CuNa2KO2 (space group I4mm, no. 107)
functional: DFT-r2SCAN
elastic constant C33: 56.27 GPa
elastic constant C44: 0.35 GPa
Poisson's ratio (Hill average): 0.421

YCuS2 (space group I-42d, no. 122)
functional: DFT-PBE
elastic constant C33: 82.83 GPa
elastic constant C44: 11.70 GPa
Poisson's ratio (Hill average): 0.432
longitudinal speed of sound in a polycrystal: 4.317 km/s
transverse speed of sound in a polycrystal: 1.498 km/s
elastic Debye temperature: 177.0 K

CdI2-type magnesium iodide
functional: PBE+D3(BJ)
elastic constant C33: 22.21 GPa
elastic constant C44: 5.88 GPa
Poisson's ratio (Hill average): 0.250

Zn4S3Se (space group P3m1, no. 156)
functional: DFT-r2SCAN
elastic constant C33: 145.2 GPa
elastic constant C44: 28.07 GPa
Poisson's ratio (Hill average): 0.304
longitudinal speed of sound in a polycrystal: 5.173 km/s
transverse speed of sound in a polycrystal: 2.746 km/s
elastic Debye temperature: 334.6 K

WC-type niobium mononitride
functional: DFT-PBE
elastic constant C33: 764.9 GPa
elastic constant C44: 215.0 GPa
Poisson's ratio (Hill average): 0.223
longitudinal speed of sound in a polycrystal: 8.600 km/s
transverse speed of sound in a polycrystal: 5.136 km/s
elastic Debye temperature: 762.6 K
observed: NbN (hexagonal epsilon-NbN, P63/mmc): Poisson's ratio 0.272 (ceramic, 300 K, ultrasonic interferometry), longitudinal speed of sound 8.77 km/s (ceramic, 300 K, ultrasonic interferometry), transverse speed of sound 4.91 km/s (ceramic, 300 K, ultrasonic interferometry); NbN (phase not stated): Debye temperature 309 K

MoWTe4 (space group P-6m2, no. 187)
functional: DFT (LDA)
elastic constant C33: 54.69 GPa
elastic constant C44: 27.85 GPa
Poisson's ratio (Hill average): 0.172

Li3Bi (space group P63/mmc)
functional: DFT-PBEsol
elastic constant C33: 67.71 GPa
elastic constant C44: 14.09 GPa
Poisson's ratio (Hill average): 0.162
longitudinal speed of sound in a polycrystal: 3.415 km/s
transverse speed of sound in a polycrystal: 2.169 km/s
elastic Debye temperature: 257.6 K

HfCaO2S (space group P4/mmm, no. 123), at 3 GPa
functional: DFT (LDA)
elastic constant C33: 259.5 GPa
elastic constant C44: 37.24 GPa

ZnO (zinc(II) oxide) (space group P4_2/mnm, no. 136)
functional: WC
elastic constant C33: 237.6 GPa
elastic constant C44: 37.75 GPa
Poisson's ratio (Hill average): 0.379
longitudinal speed of sound in a polycrystal: 5.795 km/s
transverse speed of sound in a polycrystal: 2.560 km/s
elastic Debye temperature: 371.2 K
observed: ZnO (P63mc): longitudinal speed of sound 6.33 km/s; ZnO (wurtzite, P63mc): Debye temperature 416 K (calorimetric, low-temperature limit); ZnO (zincite, P63mc): Poisson's ratio 0.357, transverse speed of sound 2.803 km/s (polycrystal, 298 K, 99% dense, ultrasonic interferometry)

GeSiO4 (space group P-42_1m, no. 113)
functional: DFT-PBE
elastic constant C33: 593.5 GPa
elastic constant C44: 169.1 GPa

GaPO4 (gallium orthophosphate) (space group I-4, no. 82)
functional: DFT-PBEsol
elastic constant C33: 54.42 GPa
elastic constant C44: 17.80 GPa
Poisson's ratio (Hill average): 0.190
longitudinal speed of sound in a polycrystal: 3.996 km/s
transverse speed of sound in a polycrystal: 2.472 km/s
elastic Debye temperature: 328.6 K

TaNbS4 (space group P-6m2)
functional: rVV10
elastic constant C33: 51.30 GPa
elastic constant C44: 13.56 GPa

Zn2STe (space group P3m1)
functional: DFT (LDA)
elastic constant C33: 126.4 GPa
elastic constant C44: 20.52 GPa
Poisson's ratio (Hill average): 0.327
longitudinal speed of sound in a polycrystal: 4.357 km/s
transverse speed of sound in a polycrystal: 2.211 km/s
elastic Debye temperature: 258.6 K

HgCd2SeTe2 (space group P3m1, no. 156)
functional: revPBE+D3(BJ)
elastic constant C33: 65.92 GPa
elastic constant C44: 5.47 GPa
Poisson's ratio (Hill average): 0.408
longitudinal speed of sound in a polycrystal: 2.980 km/s
transverse speed of sound in a polycrystal: 1.177 km/s
elastic Debye temperature: 125.1 K

YAlO3 (yttrium orthoaluminate) (space group R32, no. 155)
functional: DFT-PBEsol
elastic constant C33: 229.9 GPa
elastic constant C44: 75.81 GPa
Poisson's ratio (Hill average): 0.312
longitudinal speed of sound in a polycrystal: 7.724 km/s
transverse speed of sound in a polycrystal: 4.038 km/s
elastic Debye temperature: 599.1 K
observed: YAlO3 (Pnma): longitudinal speed of sound 8.13 km/s (at room temperature, from the elastic moduli and density); YAlO3 (perovskite structure, Pnma): transverse speed of sound 4.57 km/s (polycrystal)

AlBNP (space group P3m1), on the lattice of AlBNAs
functional: DFT-PBEsol
elastic constant C33: 305.9 GPa
elastic constant C44: 77.49 GPa
Poisson's ratio (Hill average): 0.164
longitudinal speed of sound in a polycrystal: 9.749 km/s
transverse speed of sound in a polycrystal: 6.181 km/s
elastic Debye temperature: 875.5 K

wurtzite indium(III) phosphide (space group P6_3mc, no. 186)
functional: DFT-PBEsol
elastic constant C33: 131.8 GPa
elastic constant C44: 26.71 GPa
Poisson's ratio (Hill average): 0.294
Vickers hardness (empirical estimate): 4.863 GPa
longitudinal speed of sound in a polycrystal: 4.802 km/s
transverse speed of sound in a polycrystal: 2.595 km/s
observed: InP (F-43m): longitudinal speed of sound 5.13 km/s; InP (cubic, F-43m): Knoop hardness 535 kgf/mm² (298 K); InP (zincblende, F-43m): Poisson's ratio 0.369 (single crystal, 300 K, stress and transverse strain within {111} plane, from measured elastic constants, ultrasonic wave velocities), transverse speed of sound 3.103 km/s (300 K, one of two shear modes)

Sn4S7Se (space group R3m)
functional: DFT-PBE
elastic constant C33: 79.61 GPa
elastic constant C44: 21.70 GPa
Poisson's ratio (Hill average): 0.233
longitudinal speed of sound in a polycrystal: 3.992 km/s
transverse speed of sound in a polycrystal: 2.356 km/s
elastic Debye temperature: 266.0 K

CuAgCl2 (space group P3m1, no. 156), on the lattice of AgCuBr2
functional: GFN1-xTB (tight binding)
elastic constant C33: 49.00 GPa
elastic constant C44: 11.11 GPa

K4ZnAs2 (space group R-3m)
functional: revPBE
elastic constant C33: 41.15 GPa
elastic constant C44: 4.58 GPa
Poisson's ratio (Hill average): 0.304
longitudinal speed of sound in a polycrystal: 3.491 km/s
transverse speed of sound in a polycrystal: 1.853 km/s
elastic Debye temperature: 182.9 K

MgCd2Te3 (space group P63mc)
functional: AM05
elastic constant C33: 58.56 GPa
elastic constant C44: 9.93 GPa
Poisson's ratio (Hill average): 0.347
longitudinal speed of sound in a polycrystal: 3.212 km/s
transverse speed of sound in a polycrystal: 1.555 km/s
elastic Debye temperature: 159.2 K

HfZrO4 (space group P-4m2)
functional: DFT-PBE
elastic constant C33: 261.6 GPa
elastic constant C44: 5.21 GPa
Poisson's ratio (Hill average): 0.381

MgCdPI (space group P3m1)
functional: PBE+D3(BJ)
elastic constant C33: 30.22 GPa
elastic constant C44: 1.16 GPa

4H-Si (space group P63/mmc)
functional: DFT-r2SCAN
elastic constant C33: 219.3 GPa
elastic constant C44: 57.72 GPa
Poisson's ratio (Hill average): 0.216
Vickers hardness (empirical estimate): 10.32 GPa
longitudinal speed of sound in a polycrystal: 9.020 km/s
transverse speed of sound in a polycrystal: 5.429 km/s
observed: Si (Fd-3m): longitudinal speed of sound 8.97 km/s, transverse speed of sound 5.5 km/s; Si (diamond cubic, Fd-3m): Poisson's ratio 0.28 (300 K, (100) orientation); Si (diamond, Fd-3m): Knoop hardness 1150 kgf/mm² (300 K)